intermetallic Fe3Pt2Pd [P4/mmm, no. 123]; DFT-PBEsol; formation energy -0.15 eV/atom
Al3B2As5 [I-4m2, no. 119]; DFT-PBEsol; calculated smallest direct gap 0.416 eV
intermetallic CrNi5(10-10) slab [P-62m, no. 189], 11.0-Å-thick slab; DFT (r2SCAN) (remark: doubtful); surface energy 2.56 J/m2
scandium niobium boride (ScNbB3) [Cmcm, no. 63]; DFT-PBEsol; elastic Debye temperature 933.4 K
intermetallic Ag3Cu2Al3(11-20) slab [P3m1, no. 156], 4.3-Å-thick slab; hybrid DFT (HSE06) (remark: doubtful: it includes the strain energy of another functional's geometry); surface energy 1.00 J/m2
M'-yttrium tantalate [P2/c, no. 13]; DFT-PBEsol; calculated widest gap near the Fermi level 4.030 eV; calculated gap between filled and empty levels 4.030 eV [observed: optical gap 5.1 eV (at an unstated temperature, from absorption and luminescence, on a powder)]
intermetallic Ca2AgIn8 [P4/mmm, no. 123], substitutional Si on the In site (site 2 of 3), 1 in every 32 substituted; hybrid DFT (HSE06); density of states within about 0.4 eV of the Fermi level 0.375 states/eV per atom
intermetallic Ni7PtCu [Fmm2, no. 42]; PBEsol+DMFT; largest lasting moment of a d shell in the paramagnet 0.351 μB; largest instantaneous moment of a d shell 1.043 μB; mass enhancement of the quasiparticles 2.226